{"compound": "orthorhombic Pt3Au", "space_group": "Cmmm", "method": "r2SCAN-L", "density of states within about 0.2 eV of the Fermi energy [states/eV per atom]": 1.218, "Fermi-surface average of vF [10⁵ m/s]": 3.755}
{"compound": "hexagonal Ir7Pd2", "space_group": "P-62m", "system": "fixed Ni7Pd2 cell", "method": "DFT-PBEsol", "density of states within about 0.2 eV of the Fermi energy [states/eV per atom]": 0.942, "shear modulus (VRH average) [GPa]": 236.9, "Young's modulus (Voigt–Reuss–Hill average) [GPa]": 649.8, "elastic stiffness constant C11 [GPa]": 1253, "elastic stiffness constant C12 [GPa]": 758.9, "elastic stiffness constant C13 [GPa]": 545.8}
{"compound": "Tl3CdBi", "space_group": "P21/m", "method": "AM05", "remark": "doubtful", "density of states within about 0.2 eV of the Fermi energy [states/eV per atom]": 0.379}
{"compound": "trigonal NbTi2SSe5", "space_group": "P3m1", "system": "+3% equibiaxial strain in (0001)", "method": "DFT-r2SCAN", "density of states within about 0.2 eV of the Fermi energy [states/eV per atom]": 0.466}
{"compound": "tetragonal Ag8Fe", "space_group": "I4/mmm", "method": "DFT-PBEsol", "remark": "not the ground state", "density of states within about 0.2 eV of the Fermi energy [states/eV per atom]": 0.705, "DOS spin polarization near EF [%]": -64.33, "largest single-site spin moment (m_max) [μ_B]": 3.055}
{"compound": "orthorhombic Ca2LaPt2PdGa3", "space_group": "Amm2", "system": "3 GPa", "method": "DFT-r2SCAN", "density of states within about 0.2 eV of the Fermi energy [states/eV per atom]": 0.510}
{"compound": "orthorhombic MnFe4Co3", "space_group": "Pmm2", "method": "DFT-PBEsol", "remark": "doubtful", "density of states within about 0.2 eV of the Fermi energy [states/eV per atom]": 1.279, "DOS spin polarization near EF [%]": 19.80, "largest single-site spin moment (m_max) [μ_B]": 2.072}
{"compound": "tetragonal Ca2MgHg4Ga3", "space_group": "P-4m2", "method": "r2SCAN+SOC", "density of states within about 0.2 eV of the Fermi energy [states/eV per atom]": 0.365}
{"compound": "tetragonal Ti2Fe2Rh2SiAl", "space_group": "P-4m2", "method": "PBEsol+SOC", "density of states within about 0.2 eV of the Fermi energy [states/eV per atom]": 0.568, "largest single-site spin moment (m_max) [μ_B]": 0.492, "maximum absolute local orbital moment [μ_B]": 0.001}
{"compound": "tetragonal CaAgGa3", "space_group": "I4mm", "system": "fixed BaAgGa3 cell", "method": "DFT-PBEsol", "density of states within about 0.2 eV of the Fermi energy [states/eV per atom]": 0.384}
{"compound": "Y4Rh3Pt", "space_group": "P4/mmm", "system": "+2% biaxial strain in the (110) plane", "method": "DFT-r2SCAN", "density of states within about 0.2 eV of the Fermi energy [states/eV per atom]": 0.489, "half-trace of the in-plane stress tensor (compression negative) [GPa]": 3.464}
{"compound": "orthorhombic Rb4Al5In", "space_group": "Imm2", "system": "+1% equibiaxial strain in (001)", "method": "DFT-PBEsol", "density of states within about 0.2 eV of the Fermi energy [states/eV per atom]": 0.097, "E(ε) − E(0) [meV per atom]": 1.054, "half-trace of the in-plane stress tensor (compression negative) [GPa]": 0.533}
{"compound": "Pt3Ir2Co5", "space_group": "P3m1", "method": "DFT-PBEsol", "density of states within about 0.2 eV of the Fermi energy [states/eV per atom]": 1.235, "DOS spin polarization near EF [%]": -16.27, "largest single-site spin moment (m_max) [μ_B]": 1.812}
{"compound": "Heusler NbCo2Al", "space_group": "Fm-3m", "system": "-1% uniaxial strain along [001]", "method": "LDA+SOC", "density of states within about 0.2 eV of the Fermi energy [states/eV per atom]": 0.770, "largest single-site spin moment (m_max) [μ_B]": 0.815, "maximum absolute local orbital moment [μ_B]": 0.031, "experiment": "unstrained NbCo2Al (Fm-3m): ordered moment = 0.67 μB (for Co)"}
{"compound": "TiWAlC", "space_group": "P-6m2", "system": "+0.5% uniaxial strain along [1-100]", "method": "DFT-PBEsol", "density of states within about 0.2 eV of the Fermi energy [states/eV per atom]": 0.530, "E(ε) − E(0) [meV per atom]": 0.267, "uniaxial stress σ (positive in tension) [GPa]": 1.463}
{"compound": "HfIr8", "space_group": "I4/mmm", "method": "DFT-r2SCAN", "density of states within about 0.2 eV of the Fermi energy [states/eV per atom]": 1.075}